Simulation summary

When LaTaNbRu3 in I4/mmm is calculated with HSE06, the density of states within about 0.4 eV of the Fermi energy is 0.448 states/eV per atom, the Voigt–Reuss–Hill shear modulus is 82.05 GPa, the Young's modulus E in the Hill approximation is 213.4 GPa, the highest Γ-point phonon frequency of the simulation cell is 273.4 cm^-1, the Poisson's ratio from the Hill-averaged bulk and shear moduli is 0.300 and the polycrystalline longitudinal sound velocity is 5.083 km/s.
When tetragonal BaCu2O4Se2Sr3 in I4mm is calculated with r2SCAN, the density of states within about 0.4 eV of the Fermi energy is 0.293 states/eV per atom, the highest Γ-point phonon frequency of the simulation cell is 505.3 cm^-1 and the energy of mixing ΔE_mix (reference states: Ba2CuO2Se and Sr2CuO2Se, both in space group P4/mmm) is 5.944 meV atom⁻¹.
When hexagonal AlB8In2Ta in P6/mmm is calculated with PBEsol, the density of states within about 0.4 eV of the Fermi energy is 0.271 states/eV per atom.
We ran LDA on trigonal CuNi2 in P-3m1 and found that its density of states within about 0.4 eV of the Fermi energy is 1.406 states/eV per atom, its spin polarization around the Fermi energy is -35.42 % and its maximum local spin moment is 0.379 μB.
We ran PBEsol on triclinic AgO4S in P-1 (biaxially strained by -1.5% in the (010) plane) and found that its density of states within about 0.4 eV of the Fermi energy is 0.316 states/eV per atom, its elastic strain energy is 0.734 meV atom⁻¹ and its direction-averaged in-plane stress σip (positive for tension) is -0.565 GPa.
When monoclinic Bi2GdLaY2 in C2/m is calculated with TM, the density of states within about 0.4 eV of the Fermi energy is 0.934 states/eV per atom, the spin polarization around the Fermi energy is -8.11 % and the maximum local spin moment is 6.968 μB.
When pyrochlore Lu2O7V2 (at p = 6 GPa) is calculated with revTPSS, the density of states within about 0.4 eV of the Fermi energy is 0.302 states/eV per atom, the spin polarization around the Fermi energy is 99.18 % and the maximum local spin moment is 0.976 μB. As measured, Lu2O7V2 (Fd-3m) at ambient pressure has an ordered moment of 0.95 μB (powder, for V, 5 K, SQUID saturation moment per V).
When FeCoNiZnN in Pmmm is calculated with optB86b-vdW, the density of states within about 0.4 eV of the Fermi energy is 0.986 states/eV per atom, the spin polarization around the Fermi energy is -40.29 % and the maximum local spin moment is 1.996 μB.
We ran HSEsol on monoclinic Se8Sn3Ti in P2/m (+3.6% [100] uniaxial strain) and found that its density of states within about 0.4 eV of the Fermi energy is 0.160 states/eV per atom.
When tetragonal CoNb4PdTi6 in I4/mmm (+1.5% equibiaxial strain in (110), other strain components zero) is calculated with r2SCAN, the density of states within about 0.4 eV of the Fermi energy is 1.299 states/eV per atom, the elastic strain energy is 6.903 meV atom⁻¹ and the direction-averaged in-plane stress σip (positive for tension) is 4.309 GPa.
We ran PBEsol on TlSe-type GaInSe2 and found that its density of states within about 0.4 eV of the Fermi energy is 0.130 states/eV per atom.
When trigonal C6Si3TaTi2 in P3m1 is calculated with PBEsol (remark: doubtful: the average over energy may be far from the value at the Fermi level itself, and can even change the other way), the density of states within about 0.4 eV of the Fermi energy is 0.266 states/eV per atom.